Formula  Space group  Case  Method  Remark  Result  observed
Hg4SiS6  Cc  -  AM05  -  mean atomic volume 24 Å³ per atom  volume = 22.96 Å³/atom (diffraction)
HoAs  Fm-3m  +3% biaxial strain in the (110) plane  GGA-PBE  not the ground state  magnetic moment 1.9 μB per atom  -
monoclinic Cd₃Hg₃SeTe₅  Cm, no. 8  -  Stillinger-Weber (force field)  -  G_H 17.68 GPa; polycrystalline Young's modulus (Hill) 46.74 GPa  -
orthorhombic ordered TiSi₀.₅Ge₀.₅  Pmmm, no. 47  -3% uniaxial deformation along [001]  MACE-MPA-0 (machine-learned potential)  -  mean atomic volume 15 Å³ per atom  -
Co3Ag3Sb2  P4mm  -  GGA-PBEsol  -  lattice parameter a 3.957 Å; lattice parameter c 7.975 Å; density 9.893 g/cm3; nearest-neighbor distance averaged over all atoms 2.630 Å  -
rhombohedral CoNiO₆Ti₂  R3, no. 146  +1.5% uniaxial deformation along [0001]  GGA-PBE  -  magnetic moment 0.5 μB per atom  -
Ni2AgSn2  P3m1  -  GGA-PBE  -  mean atomic volume 18 Å³ per atom  -
monoclinic Ir₂NiPdSi₄  Pm, no. 6  -  MACE-MPA-0 (machine-learned potential)  -  E_form -0.6 eV atom⁻¹  -
trigonal Al₂NP  P3m1, no. 156  -  r2SCAN meta-GGA  -  mean atomic volume 15 Å³ per atom  -
α-GeTe  R3m  -  rSCAN  -  hole effective mass (harmonic mean over directions) 0.220 m0  hole mass = 0.3 m_e (2e+20 carriers per cm³, density-of-states)
cubic C₆Y  Pm3̄m, no. 221  lattice fixed to that of YB₆  rSCAN  -  near-Fermi-level density of states (DOS, window half-width ≈ 0.2 eV) 0.302 states/eV per atom  -
In2PtBi2  C2/c  +3.6% biaxial strain in the (001) plane  GGA-PBE  -  lattice parameter a 12.49 Å; length of lattice vector b 6.802 Å; lattice parameter c 6.362 Å; density 10.35 g/cm3; nearest-neighbor distance averaged over all atoms 2.870 Å; shortest Bi–neighbor distance in the first coordination shell 2.947 Å  -